In experiments on MnPt (P4/mmm), the volume is 14.66 Å³/atom (diffraction). We ran vdW-DF-cx on CuAu-I-type platinum manganese and found that its V/N is 14.1 Å3/atom.

Experiment gives CsCeCdSe3 (Cmcm) a = 4.388, b = 15.758, c = 11.424 Å (153 K, diffraction, on the paper's own axes). When CsCeCdSe3 [Cmcm, #63] is calculated with HSEsol, the lattice parameter a is 4.374 angstrom, the b-axis length is 15.797 angstrom and the lattice parameter c is 11.373 angstrom.

Experiment gives FeSi (P213) a C44 of 125.2 GPa (single crystal, 300 K). When ε-FeSi [P213] is calculated with vdW-DF2, the second-order elastic constant C33 is 290 GPa, the second-order elastic constant C44 is 132 GPa and the second-order elastic constant C66 is 132 GPa.

In experiments on TmPO4 (I41/amd), the C44 is 67 GPa (zircon, earlier measurement) and the C66 is 16 GPa (zircon, earlier measurement). We ran rev-vdW-DF2 on zircon-type thulium(III) phosphate and found that its second-order elastic constant C33 is 380 GPa, its second-order elastic constant C44 is 82.5 GPa and its second-order elastic constant C66 is 21.2 GPa.